- LaBi<sub>3</sub>O<sub>4</sub>Br<sub>4</sub> (space group Amm2): r2SCAN+rVV10 density 7.56 g/cm³, energy above competing phases 4 meV/atom, cohesive energy 4.23 eV/atom
- cubic Laves phase ScCo<sub>2</sub>: r²SCAN energy of formation -0.3 eV/atom; vs expt.: formation enthalpy = -97.49 kJ/mol (powder, direct synthesis calorimetry)
- CsCdBr3 (space group P63/mmc): r2SCAN+rVV10 energy of formation -1.5 eV/atom; vs expt.: formation enthalpy = -743 kJ/mol (powder, 298.1 K, solution calorimetry)
- Li<sub>2</sub>PbSiO<sub>4</sub> (space group I-42m): HSE06 calculated band gap 4.4 eV
- HfNbC (space group Pmn2<sub>1</sub>), point defect C<sub>i</sub>: r²SCAN binding energy of one added C atom 1.26 eV, volume that one added C atom takes up 0.5 Å³, change of the cell's net moment with one C atom added 0.00 μB
- AgSn<sub>4</sub>Se<sub>8</sub> (space group R-3m): r2SCAN+rVV10 elongation of the equilibrium shape 1, flatness of the equilibrium shape 1.421, share of the equilibrium shape on its main form of face 31 %, mean surface energy of the equilibrium shape 0.42 J/m², formation energy of a 5 nm particle -0.323 eV per atom, sphericity of the equilibrium shape 0.91
- γ-TeO2 (space group P212121): HSE06 electronic permittivity 4.09, lowest optical vibration at Γ 53 cm⁻¹, highest vibration at Γ, with the longitudinal shift 849 cm⁻¹; vs expt.: TeO2 (alpha, tetragonal paratellurite, P41212): electronic permittivity = 5.38 (single crystal, along c, 300 K, FT-IR reflectance)
- LaGaSe<sub>2</sub> (space group Pm): DD-r2SCANH with spin-orbit coupling calculated band gap 1.1 eV
- La5Th3N8 (space group R-3m), neutral N vacancy, N-rich: r²SCAN defect formation energy 3.9 eV
- AlTi<sub>3</sub>N<sub>2</sub> MAX phase: r²SCAN bulk modulus 194 GPa
- Ba<sub>3</sub>Sr<sub>3</sub>Sb<sub>2</sub>N<sub>2</sub> (space group R-3m): HSE06 calculated least direct gap 0.80 eV, calculated band gap with spin-orbit coupling 0.76 eV
- KPtN (space group P4<sub>2</sub>/mmc): r²SCAN volume 21 Å³/atom
- RbCeTe2 (space group R-3m): PBEsol bulk modulus 26 GPa
- Sr<sub>3</sub>Ni<sub>2</sub>Ga<sub>9</sub> (space group Immm), (031) surface plane, treated as non-magnetic: r2SCAN+rVV10 surface energy 0.9 J/m2
- BiNb<sub>8</sub>Mo<sub>7</sub>O<sub>32</sub> (space group Fmmm): r2SCAN+U energy of formation -2.5 eV/atom
- Gd<sub>2</sub>O<sub>2</sub>Te (space group I4/mmm): r²SCAN elongation of the equilibrium shape 1, flatness of the equilibrium shape 1.39, share of the equilibrium shape on its main form of face 45 %, mean surface energy of the equilibrium shape 0.814 J/m², formation energy of a 5 nm particle -3.055 eV per atom, sphericity of the equilibrium shape 0.90
- CsBSe3 (space group P21/c): r2SCAN+rVV10 density 4.48 g/cm³, energy above competing phases -11 meV/atom, cohesive energy 3.74 eV/atom
- AgZnPO<sub>4</sub> (space group P2<sub>1</sub>/c): r²SCAN density 4.53 g/cm³, energy above competing phases -9 meV/atom, cohesive energy 4.51 eV/atom
- Sn<sub>3</sub>O<sub>4</sub> (space group P2<sub>1</sub>/c): r2SCAN+rVV10 shear modulus 35 GPa, Young's modulus 81 GPa
- V2FeB2 (space group P4/mbm), dilute Al solute: r²SCAN heat of solution of Al 0.17 eV, heat of solution of Al at saturation 1.00 eV, change of volume by one atom of Al 2.5 Å³
- Sn<sub>16</sub>O<sub>31</sub>Se (space group Fmm2), (010) surface plane: r²SCAN surface energy 1.0 J/m2
- ScHfN<sub>2</sub> (space group C2/m): r²SCAN bulk modulus 248 GPa
- ThCo<sub>2</sub>Ni<sub>3</sub> (space group Cmmm), (130) surface plane: r²SCAN work function 3.8 eV
- ordered Mg<sub>0.75</sub>Hg<sub>0.25</sub>S (space group P-43m): r²SCAN mean electron mass 0.24 m_e